First-principles data

- alpha-Co (P6₃/mmc, no. 194), Zr_Co, 1/36 substitution: PBEsol substitution energy 0.18 eV
- 4H-SiC, W_Si (site 1 of 2), 1/16 substitution: r²SCAN (remark: doubtful) maximum atom-resolved spin moment 0.909 Bohr magnetons
- AlGaIn₄Sb₆ (P3m1, no. 156): r²SCAN formation enthalpy -0.23 eV per atom
- Al₈Cu₃Ru (Pm-3m, no. 221): optB88-vdW D(E) averaged from about 0.4 eV below to about 0.4 eV above EF 0.423 states/eV per atom
- Ni₂Hf₃Si₄ (C2/m, no. 12), (110) facet, t_film = 10.7 Å: HISS+SOC computed band gap Eg 0.00 eV
- GaAg₂BO₄ (I-4, no. 82), Zn_Ga, 1/5 substitution: r²SCAN a-axis length 4.882 angstrom, lattice constant c 7.551 angstrom, mean dopant–neighbour distance over the 4 closest atoms 1.948 angstrom, relative change in mean atomic volume 0.089 %
- Ga₆Fe₆Mn (Immm, no. 71), Va_Fe⁰ (site 2 of 2), 26 atoms/cell: r²SCAN mean outward displacement of first-shell atoms from the defect site -0.035 angstrom, largest displacement of a host atom 0.088 angstrom
- Cu₉ScCa₂ (C2/m, no. 12): PBEsol (remark: without LO-TO splitting) maximum zone-center phonon frequency (no LO-TO splitting) 285 cm⁻¹
- Zn₃AuBa₂ (Fmmm, no. 69): r2SCAN+SOC D(E) averaged from about 0.4 eV below to about 0.4 eV above EF 0.686 states/eV per atom
- Hf4TaSe10 (P-3m1), neutral Hf-on-Se antisite (site 3 of 5), 45-atom cell, from the pure elements: rVV10 ΔEf 3.92 eV
- Nb3FeNi (Fmmm): SevenNet-l3i5 (machine-learned potential) highest Γ-point phonon frequency of the simulation cell 348.3 cm⁻¹
- Cd₃Mg₃S₂Se₄ (P3m1, no. 156), Sb_Cd (next to 3 S and 1 Se), 1/12 substitution: PBEsol (remark: doubtful: the moment doesn't fit the electron count, so bands are partly filled on this k-mesh) total magnetic moment per cell 0.778 Bohr magnetons, maximum atom-resolved spin moment 0.246 Bohr magnetons
- Zn₃Hg₂CdS₆ (P3m1, no. 156), In_Zn (site 1 of 3), 1/12 substitution: optB88-vdW (remark: doubtful: it includes the strain energy of another functional's geometry) substitution energy 0.94 eV
- Nb2Pt2S6TeSe (Cm): BEEF-vdW mean atomic volume 21.6 Å3/atom
- Pd₃Rh (Pm-3m, no. 221): HSE12s D(E) averaged from about 0.4 eV below to about 0.4 eV above EF 1.021 states/eV per atom
- Pb₃Li₈ (C2/m, no. 12): HSE06 computed band gap Eg 0.00 eV
- In2Ga2P3As (Fmm2), neutral As vacancy, 32-atom cell: PBEsol (remark: doubtful: the moment doesn't fit the electron count, so bands are partly filled on this k-mesh) total magnetic moment per cell 0.776 Bohr magnetons, maximum atom-resolved spin moment 0.072 Bohr magnetons
- H₃OBr (R3m, no. 160), ultrathin sheet, number of layers: 1: TASK (remark: doubtful) ionization potential (IP) 8.25 eV
- NiV₂TiSi₂ (R-3m, no. 166): HSE06 D(E) averaged from about 0.2 eV below to about 0.2 eV above EF 0.438 states/eV per atom
- AlCuCoTa (F-43m, no. 216), Ir_Co, 1/8 substitution: r²SCAN a-axis length 5.984 angstrom, mean dopant–neighbour distance over the 8 closest atoms 2.648 angstrom, relative change in mean atomic volume 1.311 %
- Pt₂Ge (I4/mmm, no. 139), Bi_Ge, 1/8 substitution: HSE03 D(E) averaged from about 0.4 eV below to about 0.4 eV above EF 0.235 states/eV per atom
- AlGa₄Ni₅ (P4/mmm, no. 123), (101) facet, t_film = 8.5 Å: vdW-DF2 (remark: doubtful: it includes the strain energy of another functional's geometry) specific surface energy 1.11 J m-2
- L12 Ni3Fe (Pm-3m): optB88-vdW D(E) averaged from about 0.4 eV below to about 0.4 eV above EF 0.866 states/eV per atom, spin polarization ratio near the Fermi energy -58.36 %, maximum atom-resolved spin moment 2.769 Bohr magnetons [lab value: ordered moment = 2.75 μB (for Fe, neutron diffraction)]
- FeMnB₈ (P2/m, no. 10): LDA magnetic moment 0.04 μ_B/atom
- LiNbO3-type TiZnO₃ (R3c, no. 161), Ta_Ti, 1/14 substitution: r²SCAN substitution energy 1.46 eV
- CuZrLa (Cmcm, no. 63), (100) facet, t_film = 10.1 Å: HSE06 D(E) averaged from about 0.2 eV below to about 0.2 eV above EF 0.844 states/eV per atom
- RuCs₄O₄ (I4/m, no. 87): r2SCAN+D3(BJ)-ATM (remark: not the ground state) maximum atom-resolved spin moment 1.154 Bohr magnetons
- AlAg₈ (I4/mmm, no. 139), (100) facet, t_film = 8.5 Å: PBEsol D(E) averaged from about 0.2 eV below to about 0.2 eV above EF 0.313 states/eV per atom
- Al₂SiO₅ (Cmcm, no. 63): mBJ electron effective mass m* 0.45 m_e
- Al₃Pt₂Ru₂Ti (P4mm, no. 99), (110) facet, t_film = 6.5 Å: r²SCAN average nearest-neighbor distance ⟨dNN⟩ 2.542 angstrom, film thickness t from the outermost nuclear positions 4.594 angstrom, closest atom–atom distance 2.448 angstrom
- CdPb₂Te₃ (Immm, no. 71), (001) facet, t_film = 13.2 Å: r2SCAN+rVV10 ionization potential (IP) 4.62 eV
- Ni₄MnSc (F-43m, no. 216), Cu_Ni, 1/16 substitution: r²SCAN substitution energy 0.28 eV